Mg6NiO8 (Fm-3m) by HSE12 -> volume 9.5 Å³ per atom
Pd₃Cu₇ intermetallic (C2/m, #12) by DFT-PBEsol -> volume 12.4 Å³ per atom
cadmium lead tin sulfide Cd₂Pb₃Sn₃S₈ (Pmm2, #25) by PET-OMat-S (machine-learned potential) -> volume 24.8 Å³ per atom
Au₄Cu₃Ga intermetallic (Fmmm, #69) by SevenNet-l3i5 (machine-learned potential) (remark: doubtful: it relaxed to a cell whose proportions differ from the given one's by over 8%) -> volume 15.5 Å³ per atom
cesium platinum fluoride Cs₂PtF₆ (P3̄m1, #164) by PET-MAD-S 1.6 (machine-learned potential) -> volume 18.7 Å³ per atom
palladium zinc silicide Pd₆ZnSi (I4/mmm, #139) by DFT-PBEsol -> volume 14.0 Å³ per atom
MnFeTi3O8 (Cm) by MACE-MPA-0 (machine-learned potential) (remark: not the ground state) -> volume 11.6 Å³ per atom
MgYPd intermetallic (Pnma, #62) by DFT-r2SCAN -> volume 21.6 Å³ per atom
Hf₆Rh₈NiPt intermetallic (I4/mmm, #139) by DFT-r2SCAN -> volume 16.1 Å³ per atom
ScSeCl (Pmmn, #59) by r2SCAN+D3(BJ) -> volume 24.6 Å³ per atom
NbIr₃ intermetallic (P6₃/mmc, #194) by DFT-PBEsol -> volume 14.6 Å³ per atom [measured: NbIr3 (Pm-3m): volume 14.75 Å³/atom (diffraction)]
ordered Ba₀.₅Sr₀.₅WO₄ (I4̄, #82) by mBEEF -> volume 16.3 Å³ per atom
Li₂CdSiTe₄ (I4̄2m, #121) by DFT (LDA) -> volume 28.8 Å³ per atom
half-Heusler TiIrAs by r2SCAN-L -> volume 17.4 Å³ per atom
PdRh₄Pt₃Ag₄ intermetallic (Cm, #8) by BEEF-vdW -> volume 16.0 Å³ per atom
ordered ZrSe₀.₂₅S₀.₇₅ (C2, #5) by DFT-r2SCAN -> volume 18.5 Å³ per atom